Computed values

Q: What does DFT (r2SCAN) give for SrMg₂Pd₂ in #139?
A: The phonon-limited resistivity at 300 K along the best direction in r2SCAN is 5.38 μΩ cm, the ratio of the highest to the lowest resistivity by direction in r2SCAN is 1.32, the phonon-limited resistivity at 77 K by Ziman's formula in r2SCAN is 1.14 μΩ cm, the rise of the phonon-limited resistivity with temperature at 300 K in r2SCAN is 0.358 % per K, the Drude lifetime of the electrons at 300 K in r2SCAN is 27.0 fs and the plasma energy in r2SCAN is 5.31 eV.

Task: estimate the DFT (r2SCAN) result for TiBeSi in P-6m2.
Answer: phonon-limited resistivity at 300 K along the best direction in r2SCAN 11.50 μΩ cm, ratio of the highest to the lowest resistivity by direction in r2SCAN 1.28, phonon-limited resistivity at 77 K by Ziman's formula in r2SCAN 0.95 μΩ cm, rise of the phonon-limited resistivity with temperature at 300 K in r2SCAN 0.44 % per K, Drude lifetime of the electrons at 300 K 36.1 fs and plasma energy in r2SCAN 3.17 eV

Q: What does DFT (r2SCAN) give for YRu₂As₂ in #139?
A: The phonon-limited resistivity at 300 K along the best direction in r2SCAN is 18.68 μΩ cm, the ratio of the highest to the lowest resistivity by direction in r2SCAN is 3.1, the phonon-limited resistivity at 77 K by Ziman's formula is 6.03 μΩ cm, the rise of the phonon-limited resistivity with temperature at 300 K in r2SCAN is 0.36 % per K, the Drude lifetime of the electrons at 300 K in r2SCAN is 8.6 fs and the plasma energy in r2SCAN is 4.08 eV.

Task: estimate the DFT (r2SCAN) result for CaNi₂Si in #194.
Answer: phonon-limited resistivity at 300 K along the best direction in r2SCAN 8.48 μΩ cm

Q: What does DFT (r2SCAN) give for MgRh₂Al in #225?
A: The phonon-limited resistivity at 300 K along the best direction in r2SCAN is 2.83 μΩ cm, the ratio of the highest to the lowest resistivity by direction in r2SCAN is 1, the phonon-limited resistivity at 77 K by Ziman's formula in r2SCAN is 0.36 μΩ cm, the rise of the phonon-limited resistivity with temperature at 300 K in r2SCAN is 0.38 % per K, the Drude lifetime of the electrons at 300 K in r2SCAN is 43.9 fs and the plasma energy in r2SCAN is 6.28 eV.

Q: What does DFT (r2SCAN) give for ZrSiS in #129?
A: The phonon-limited resistivity at 300 K along the best direction in r2SCAN is 13.75 μΩ cm, the ratio of the highest to the lowest resistivity by direction in r2SCAN is 7.42, the phonon-limited resistivity at 77 K by Ziman's formula in r2SCAN is 1.42 μΩ cm, the rise of the phonon-limited resistivity with temperature at 300 K is 0.418 % per K, the Drude lifetime of the electrons at 300 K in r2SCAN is 39.8 fs and the plasma energy in r2SCAN is 2.52 eV.
Experiment gives it a plasma energy of 2.98 eV (in the basal plane, 300 K, Drude fit to infrared conductivity).

Task: estimate the DFT (r2SCAN) result for BaPtP in #198.
Answer: phonon-limited resistivity at 300 K along the best direction in r2SCAN 136.07 μΩ cm

Task: estimate the DFT (r2SCAN) result for Ce₂RuN₃ in #71.
Answer: phonon-limited resistivity at 300 K along the best direction in r2SCAN 8.40 μΩ cm